- In2AlNAs2 [I-4m2], +0.5% biaxial strain in the (001) plane: PBEsol lowest optical phonon at the zone centre (negative if imaginary) 60.18 cm⁻¹
- CsRbLi2Sn2S4 [Cm]: MACE-MPA-0 (machine-learned potential) bulk modulus 14 GPa
- CsRbTe [F-43m]: PBEsol (remark: without LO-TO splitting) highest zone-center phonon frequency 79 cm⁻¹
- Bi2VSbO8 [I-4], at 5 GPa: mBEEF volume 12.9 Å³ per atom
- Al4PAsSb2 [I-4]: r2SCAN lowest optical phonon at the zone centre (negative if imaginary) 88.14 cm⁻¹, mean lattice thermal conductivity at 300 K 35.17 W/(m K), lattice thermal conductivity across the c axis at 300 K 35.82 W/(m K), lattice thermal conductivity along the c axis at 300 K 33.89 W/(m K), mean lattice thermal conductivity at 300 K with a single isotope of each element 35.90 W/(m K)
- PbCdSe2 [R3m]: rVV10 formation energy -0.48 eV per atom
- SrIr2As2 [I4/mmm]: OFR2 volume 19.8 Å³ per atom
- AgHg2GaSe4 [I-42m]: r2SCAN (remark: doubtful: the gap is so narrow that the bands may be crossed or inverted) calculated smallest direct gap 0.041 eV
- Sc2SiGeO7 [Cm]: rigid-ion Morse (force field) elastic Debye temperature 626.5 K
- HfRhPdAg [Pmmm]: r2SCAN formation energy -0.62 eV per atom
- Ti2WIn [P4/mmm], +3% uniaxial strain along [110], other dimensions held: WC calculated band gap 0.00 eV
- NiPt [R-3m], +0.75% biaxial strain in the (10-10) plane: PBEsol lowest optical phonon at the zone centre (negative if imaginary) 130.8 cm⁻¹
- Pd3Zn [R-3m]: HSE06 calculated band gap 0.00 eV
- BaRh6Si4 [P-6m2]: PBEsol lowest optical phonon at the zone centre (negative if imaginary) 110.7 cm⁻¹, resistivity from phonons at 300 K (in the basal plane) 31.13 μΩ cm, resistivity from phonons at 300 K (along c) 26.62 μΩ cm, electron-phonon coupling constant λ 0.226, electrons' mean free path at 300 K 8.349 nm
- TiTaSi [I4/mmm]: PBEsol (remark: doubtful: it relaxed to a cell whose proportions differ from the given one's by over 8%) volume 16.2 Å³ per atom
- AuGeTaO5 [C2/c]: PBEsol mean electron effective mass 0.63 electron masses
- YScIn2N4 [P4/mmm], +3.6% biaxial strain in the (001) plane: PBEsol energy relative to the unstrained cell 29.72 meV/atom, mean in-plane stress, positive in tension 9.535 GPa
- TaFeAuAl [F-43m]: mBEEF (remark: not the ground state) density of states within about 0.2 eV of the Fermi level 0.488 states/eV per atom, mean Fermi velocity 4.492 10⁵ m/s, spin polarisation near the Fermi level -44.09 %, largest spin moment on one atom 1.986 μB
- Sr2TiGeO6 [Fm-3m]: PBEsol bulk modulus 187 GPa
- HfTi2Ru3Fe3Ge3 [Imm2]: r2SCAN mean distance from Hf to its 8 nearest neighbours 2.622 Å
- BaTa2O6 [P4/mmm]: SOGGA volume 14.0 Å³ per atom
- NbRu2 [I4/mmm], on the lattice of MoRu2: r2SCAN density of states within about 0.2 eV of the Fermi level 0.839 states/eV per atom, mean Fermi velocity 4.308 10⁵ m/s, Drude plasma energy (mean over directions) 6.166 eV, Drude plasma energy (in the basal plane) 7.026 eV, Drude plasma energy (along c) 3.914 eV, resistivity times mean free path, ρλ (mean over directions) 7.224 10⁻¹⁶ Ω m²
- Si4GeSn3 [P-43m]: PET-OMat-S (machine-learned potential) Vickers hardness (empirical estimate) 5.646 GPa, longitudinal speed of sound in a polycrystal 4.989 km/s, transverse speed of sound in a polycrystal 2.964 km/s, elastic Debye temperature 328.2 K
- CsRbCaCl4 [I4mm], +1.2% biaxial strain in the (001) plane: r2SCANh+SOC calculated smallest direct gap 6.383 eV
- La2Pt2O3N [Fmmm]: PBEsol volume 14.2 Å³ per atom
- K2NiF4-type Sr2VO4: r2SCAN+SOC calculated band gap 0.00 eV [lab value: Sr2VO4 (I4/mmm): band gap = 0.2 eV (film, optical conductivity)]
- Ga [Cmcm]: LDA volume 17.5 Å³ per atom [lab value: volume = 18.68 Å³/atom (257 K, diffraction)]
- TaCrIr10 [C2/m]: r2SCAN mean distance from the Cr site to its 12 nearest neighbours 2.708 Å
- ZrTaGaC [P-3m1]: r2SCAN density of states within about 0.2 eV of the Fermi level 0.285 states/eV per atom
- RbLi2SbBr6 [R-3], +1.6% biaxial strain in the (0001) plane, other dimensions held: PBEsol (remark: without LO-TO splitting) highest zone-center phonon frequency 258 cm⁻¹
- In2Al5As6Bi [R3m]: PET-OMAD-S (machine-learned potential) shear modulus (Hill average) 25.88 GPa, Young's modulus (Hill average) 67.62 GPa, elastic constant C11 95.21 GPa, elastic constant C12 41.93 GPa, elastic constant C13 34.53 GPa, elastic constant C33 112.4 GPa
- In2Ga3Al2P7 [R3m]: GFN1-xTB (tight binding) volume 23.0 Å³ per atom